r²SCAN gives rhombohedral BiO3Ru (No. 161) (ε_[0001] = +2.4%, uniaxial) an average volume per atom of 12 Å³/atom.
GGA-PBEsol predicts that cubic thorium hexaboride (No. 221) (-0.8% (001) biaxial strain) has an average volume per atom of 10 Å³/atom. When unstrained ThB6 (Pm-3m) is measured, the volume is 9.80 Å³/atom (diffraction).
r²SCAN gives tetragonal Pt2Si2Th (No. 139) (-1.2% (100) biaxial strain) a lowest zone-centre optic mode frequency (negative when imaginary) of 41.80 cm^-1.
WC predicts that monoclinic HfPtS2Se2 (No. 6) has a calculated electronic band gap of 0.4 eV.